DFT results

At the PBE level, OsMoSe2Te2 in No. 10 shows a density of electronic states g(E) within roughly 0.2 eV on either side of the Fermi level of 0.542 states/eV per atom.
At the EAM (force field) level, the Fe-Co-Pd-Ni compound Fe4CoPdNi2 in No. 38 ((001) in-plane biaxial strain of +4.5%) (remark: doubtful: this method may have relaxed the cell to another structure than the given one) shows a cell volume per atom of 12 Å³/atom.
At the MACE-MPA-0 (machine-learned potential) level, Zn2SnHfO6 in R3 shows a VRH shear modulus G of 78.88 GPa, a Young's modulus (Voigt–Reuss–Hill average) of 197.1 GPa, a stiffness matrix element C11 of 277.1 GPa, a stiffness matrix element C12 of 107.4 GPa, a stiffness matrix element C13 of 70.22 GPa and a stiffness matrix element C33 of 173.8 GPa.
According to PBE+U, the Gd-Cu-Al compound GdCu2Al10 in No. 63 has a maximum atom-resolved spin moment of 6.950 μ_B.
According to PBE, Sc2InAlN4 in P2/m has a formation energy of -1.1 eV atom⁻¹.
According to PET-OMat-S (machine-learned potential), the platinum tin tantalum selenide PtSnTa2Se8 in No. 156 (remark: doubtful: it includes the strain energy of another functional's geometry) has a formation energy of -0.5 eV atom⁻¹.
According to MACE-MPA-0 (machine-learned potential), the potassium sodium chromium chloride K3NaCrCl6 in No. 166 (pressure: 4 GPa) has a cell volume per atom of 25 Å³/atom.
According to HSE03, lithium hydride in No. 225 has a calculated band gap of 3.8 eV.
According to rigid-ion Morse (force field), alpha-lithium aluminium oxide ((0001) in-plane biaxial strain of +1.2%) has a strain energy per atom of 3.620 meV atom⁻¹ and an avg. in-plane stress (+ = tension) of 5.964 GPa.
According to PBEsol, FeTeSe in Pmn21 (+1.5% uniaxial strain along [010], other dimensions held) has a strain energy per atom of 2.560 meV atom⁻¹ and a σ (uniaxial, tension positive) of 3.085 GPa.
At the Stillinger-Weber (force field) level, ordered HgTe0.25Se0.25S0.5 in No. 8 shows a VRH shear modulus G of 18.99 GPa, a Young's modulus (Voigt–Reuss–Hill average) of 51.16 GPa, a Poisson's ratio (Hill) of 0.347, a polycrystalline longitudinal sound velocity of 3.180 km/s, a vt (polycrystal) of 1.540 km/s and a θD from elastic constants of 170.1 K.
At the PBE level, La2PbHfO6 in R-3 (at 8 GPa) shows a ΔV/V0 of -7.748 %.
According to PBE, ordered Ba0.5Sr0.5Ga2 in No. 47 has a compression modulus of 39 GPa.
According to PBE, Ga4N3F3 in No. 5 has a cell volume per atom of 11 Å³/atom.
According to vdW-DF-C09, wurtzite indium monoantimonide (from an initial WZ structure) has a formation energy of 0.0 eV atom⁻¹. As measured, InSb (zincblende, F-43m) has a formation enthalpy of -30.5 kJ/mol (300 K).
At the PBEsol+D3 level, the gallium aluminum nitride GaAl2N3 in No. 156 (under +3% shear between [11-20] and [1-100]) shows a calculated direct gap Eg,dir of 2.928 eV. Experimentally, GaAl2N3 (alloy, P63mc) has a band gap of 4.87 eV (film, optical transmittance and reflectance).
At the LDA level, ordered In1.5Ga0.5O3 in No. 146 shows a cell volume per atom of 12 Å³/atom.
At the r²SCAN level, the lead nickel rhodium oxide Pb3NiRhO6 in No. 167 shows a magnetic moment per atom of 0.1 μB/atom.
According to PBE, the Mg-Al compound MgAl2 in No. 227 ((001)-plane biaxial strain: +1.5%, cell clamped out of plane) has a density of electronic states g(E) within roughly 0.2 eV on either side of the Fermi level of 0.356 states/eV per atom, a strain energy per atom of 3.447 meV atom⁻¹ and an avg. in-plane stress (+ = tension) of 1.911 GPa.
According to PBE0, NaCrP2S7 in C2 (+1.2% biaxial strain in the (001) plane) has a magnetic moment per atom of 0.3 μB/atom.
According to EAM (force field), TiCu in P3m1 has a cell volume per atom of 15 Å³/atom. Experiment gives TiCu (P4/mmm) a volume of 14.08 Å³/atom (diffraction).
At the WC level, the hafnium molybdenum phosphide HfMoP2 in No. 44 (-3.6% strain applied along the [100] axis) shows a calculated band gap of 0.0 eV.
According to LDA, the scandium titanium nitride ScTiN2 in No. 123 (pressure: 5 GPa) has a cell volume per atom of 10 Å³/atom.
According to r²SCAN+D3(BJ)-ATM, InAl3N4 in P3m1 (remark: without LO-TO splitting) has a maximum zone-center phonon frequency (no LO-TO splitting) of 840 cm^-1.